DFT results

GGA-PBE run on CrGaS2Br2 (Pmm2), sheet, 2 layers finished: net magnetic moment = 0.50 μB/atom
RPBE run on PdPtSi2(010) surface (Pmc2_1), 6.0 Å film finished: calculated band gap = 0.00 eV
GGA-PBEsol run on PbRuFe2(110) surface (Fm-3m), 8.7 Å film finished: work function = 4.38 eV
LDA run on CoNiSi4 (C2/m), (100) surface, 18.5 Å film finished: density of states within about 0.2 eV of the Fermi level = 0.202 states/eV per atom
LAK run on cubic double perovskite barium yttrium niobate(110) surface, 6.0 Å film finished: calculated smallest direct gap = 2.528 eV; vs lab value: bulk Ba2YNbO6 (Fm-3m): band gap 3.8 eV (powder, diffuse reflectance)
PBE0@PBE run on InGaN2 (I-42d), (110) surface, 3.4 Å film finished: calculated band gap = 3.06 eV; vs lab value: In0.5Ga0.5N (alloy, wurtzite, P63mc): band gap 1.75 eV (film, 295 K, optical absorption)
GGA-PBE run on CdZnS2 (P3m1) finished: calculated smallest direct gap = 1.259 eV
GGA-PBEsol run on Sb (elemental antimony), (10-11) film, about 11 Å thick, with Bi for the outermost Sb (remark: doubtful: a label or description may not fit the structure that was computed) finished: density of states within about 0.2 eV of the Fermi level = 0.120 states/eV per atom
GGA-PBEsol run on zinc-blende GaSb (F-43m), (110) surface, 4.3 Å film finished: calculated band gap = 0.91 eV; vs lab value: bulk GaSb (F-43m): band gap 0.67 eV (direct)
PET-MAD-S 1.6 (machine-learned potential) run on BeK4PAs (R3m) finished: bulk modulus = 19 GPa
GGA-PBEsol run on Fe2CoO3 (I4/mmm), (001) surface, 12.6 Å film (remark: doubtful) finished: density of states within about 0.2 eV of the Fermi level = 0.644 states/eV per atom, spin polarisation near the Fermi level = -90.99 %
PBE+D3 run on AlGa3PAs2Sb (P1), neutral P interstitial, 32-atom cell finished: net spin moment of the cell = 1 μB, largest spin moment on one atom = 0.507 μB
GGA-PBE run on NbTaN2(010) surface (Imm2), 7.2 Å film finished: calculated band gap = 0.00 eV
SevenNet-l3i5 (machine-learned potential) run on Ta3VZr4C4N4 (P3m1) finished: elastic constant C44 = 60.46 GPa, highest zone-centre vibration of the computed cell = 683.8 cm⁻¹, energy of mixing from TaZrCN and VZrCN in the P3m1 structure = -0.920 meV/atom
SevenNet-0+D3(BJ) (machine-learned potential) run on LuTlAsCl (R3m) (remark: without LO-TO splitting) finished: highest zone-center phonon frequency = 199 cm-1
vdW-DF-C09 run on α-molybdic oxide, sheet, 2 layers finished: electron affinity = 6.90 eV; vs lab value: MoO3 (Pnma): electron affinity 6.4 eV
GGA-PBE run on GeTiO4(100) surface (P-42_1m), 4.6 Å film finished: electron affinity = 5.19 eV
PET-OMat-S (machine-learned potential) run on Al4CuRu (I422) finished: volume = 15.7 Å³/atom
GGA-PBE run on Ti2Si3Ge (C2) finished: volume = 14.7 Å³/atom
GGA-PBEsol run on FeNi (Pmma) finished: net magnetic moment = 1.58 μB/atom; vs lab value: Fe0.5Ni0.5 (alloy, Fm-3m): saturation moment per atom 1.69 μB (experimental value quoted from Swartzendruber et al.)
GGA-PBEsol run on SnGeSeTe (R3m) finished: lattice constant a = 4.182 Å, lattice constant c = 20.90 Å
LDA run on Heusler Ni2MnSn (Fm-3m), (110) surface, 6.3 Å film finished: net magnetic moment = 1.12 μB/atom
HSE06@PBE run on SiS2 (silicon(IV) sulfide), (110) film, about 10 Å thick, with O for the outermost S finished: calculated band gap = 4.40 eV
PBE+D3(BJ) run on CsKH2F4 (I422), (100) surface, 8.9 Å film (remark: doubtful: the cells may differ in a second way, such as a distortion that only some of them made, so their differences needn't come from the stated change) finished: electron affinity = 1.11 eV